ZrSF2 [P4/mmm] by PBEsol -> elastic constant C33 317.8 GPa, elastic constant C44 21.61 GPa, Poisson's ratio (Hill average) 0.303, longitudinal speed of sound in a polycrystal 6.905 km/s, transverse speed of sound in a polycrystal 3.668 km/s, elastic Debye temperature 442.3 K
InBPSb [R3m] by r2SCAN -> elastic constant C33 189.2 GPa, elastic constant C44 40.46 GPa, Poisson's ratio (Hill average) 0.235, Vickers hardness (empirical estimate) 7.470 GPa, longitudinal speed of sound in a polycrystal 5.204 km/s, transverse speed of sound in a polycrystal 3.063 km/s
Cu2K3Rb3O2 [P-4m2] by PBE -> elastic constant C33 33.21 GPa, elastic constant C44 7.76 GPa
SiGe [P3m1] by PBEsol -> elastic constant C33 173.2 GPa, elastic constant C44 51.21 GPa, Poisson's ratio (Hill average) 0.217, Vickers hardness (empirical estimate) 8.582 GPa, longitudinal speed of sound in a polycrystal 6.328 km/s, transverse speed of sound in a polycrystal 3.803 km/s
hexagonal trisodium antimonide [P6_3/mmc], on the lattice of Na3Bi by PBE -> elastic constant C33 39.15 GPa, elastic constant C44 7.16 GPa, Poisson's ratio (Hill average) 0.235, longitudinal speed of sound in a polycrystal 3.372 km/s, transverse speed of sound in a polycrystal 1.984 km/s, elastic Debye temperature 207.2 K
SnMg4SiO8 [P3m1] by PBEsol -> elastic constant C33 304.3 GPa, elastic constant C44 38.87 GPa, Poisson's ratio (Hill average) 0.336, longitudinal speed of sound in a polycrystal 6.442 km/s, transverse speed of sound in a polycrystal 3.204 km/s, elastic Debye temperature 477.3 K
ZnCdSe2 [P3m1] by PBEsol -> elastic constant C33 105.9 GPa, elastic constant C44 16.77 GPa, Poisson's ratio (Hill average) 0.344, longitudinal speed of sound in a polycrystal 3.870 km/s, transverse speed of sound in a polycrystal 1.886 km/s, elastic Debye temperature 215.0 K
SnAlLa6 [P4/mmm] by PBE -> elastic constant C33 63.29 GPa, elastic constant C44 30.53 GPa
Nb3SnPb2O9 [P-3m1] by PBEsol -> elastic constant C33 210.7 GPa, elastic constant C44 80.86 GPa, Poisson's ratio (Hill average) 0.413, longitudinal speed of sound in a polycrystal 5.495 km/s, transverse speed of sound in a polycrystal 2.112 km/s, elastic Debye temperature 302.3 K
Ca4P2O [I4/mmm] by r2SCAN+rVV10 -> elastic constant C33 134.9 GPa, elastic constant C44 44.25 GPa, Poisson's ratio (Hill average) 0.208, longitudinal speed of sound in a polycrystal 7.143 km/s, transverse speed of sound in a polycrystal 4.337 km/s, elastic Debye temperature 513.8 K
antimony(III) iodide [P-31m] by PBE+D3(BJ) -> elastic constant C33 17.33 GPa, elastic constant C44 4.01 GPa, Poisson's ratio (Hill average) 0.264
BaBrI [P3m1] by LDA -> elastic constant C33 12.07 GPa, elastic constant C44 5.67 GPa
In2GaSb3 [P3m1] by PBEsol -> elastic constant C33 86.71 GPa, elastic constant C44 20.44 GPa, Poisson's ratio (Hill average) 0.284, Vickers hardness (empirical estimate) 3.436 GPa, longitudinal speed of sound in a polycrystal 3.656 km/s, transverse speed of sound in a polycrystal 2.009 km/s
GaLaBaO4 [I4mm] by PBE (remark: doubtful) -> elastic constant C33 140.0 GPa
gallium mononitride by PBE -> elastic constant C33 354.4 GPa, elastic constant C44 89.07 GPa, Poisson's ratio (Hill average) 0.251, Vickers hardness (empirical estimate) 15.70 GPa, longitudinal speed of sound in a polycrystal 7.278 km/s, transverse speed of sound in a polycrystal 4.195 km/s [expt.: C33 398 GPa (wurtzite), C44 105 GPa (wurtzite), Poisson's ratio 0.183 (298 K), Vickers hardness 12 GPa (wurtzite, single crystal, 2 N load, average, as-grown, Vickers indentation), longitudinal speed of sound 7.8 km/s (from the single-crystal elastic constants), transverse speed of sound 4.44 km/s (from the single-crystal elastic constants)]
PdNa2C2 [P-3m1] by r2SCAN -> elastic constant C33 359.3 GPa, elastic constant C44 9.41 GPa, Poisson's ratio (Hill average) 0.310, longitudinal speed of sound in a polycrystal 4.883 km/s, transverse speed of sound in a polycrystal 2.565 km/s, elastic Debye temperature 326.4 K
CuAu-ordered Ga2PAs [P-4m2] by PBE -> elastic constant C33 112.1 GPa, elastic constant C44 57.29 GPa, Poisson's ratio (Hill average) 0.227, Vickers hardness (empirical estimate) 6.933 GPa, longitudinal speed of sound in a polycrystal 5.325 km/s, transverse speed of sound in a polycrystal 3.166 km/s
GeSi5 [P3m1] by r2SCAN -> elastic constant C33 199.3 GPa, elastic constant C44 60.91 GPa, Poisson's ratio (Hill average) 0.209, Vickers hardness (empirical estimate) 10.13 GPa, longitudinal speed of sound in a polycrystal 7.968 km/s, transverse speed of sound in a polycrystal 4.834 km/s
ZnCdTe2 [P3m1] by r2SCAN -> elastic constant C33 87.95 GPa, elastic constant C44 15.28 GPa, Poisson's ratio (Hill average) 0.317, longitudinal speed of sound in a polycrystal 3.460 km/s, transverse speed of sound in a polycrystal 1.791 km/s, elastic Debye temperature 188.8 K
Sn2GeSi [P-4m2] by r2SCAN+rVV10 -> elastic constant C33 99.42 GPa, elastic constant C44 48.93 GPa, Poisson's ratio (Hill average) 0.240, Vickers hardness (empirical estimate) 5.912 GPa, longitudinal speed of sound in a polycrystal 4.763 km/s, transverse speed of sound in a polycrystal 2.784 km/s
silver indium disulfide [I-42d], on the lattice of AgInSe2 by PBE -> elastic constant C33 41.11 GPa, elastic constant C44 22.81 GPa, Poisson's ratio (Hill average) 0.227, longitudinal speed of sound in a polycrystal 3.307 km/s, transverse speed of sound in a polycrystal 1.965 km/s, elastic Debye temperature 210.9 K [expt.: unstrained AgInS2 (chalcopyrite, I-42d): Debye temperature 201 K]
Sc2Se2Te [R-3m] by rVV10 -> elastic constant C33 46.30 GPa, elastic constant C44 9.58 GPa, hole mass (harmonic mean over directions) 0.264 m_e
WZrS4 [P-6m2] by GFN1-xTB (tight binding) (remark: doubtful: it relaxed to a cell whose proportions differ from the given one's by over 8%) -> elastic constant C33 78.72 GPa, elastic constant C44 9.10 GPa
GaAlCu2O4 [P-3m1] by r2SCAN -> elastic constant C33 557.6 GPa, elastic constant C44 34.99 GPa, Poisson's ratio (Hill average) 0.319, longitudinal speed of sound in a polycrystal 7.006 km/s, transverse speed of sound in a polycrystal 3.613 km/s, elastic Debye temperature 551.3 K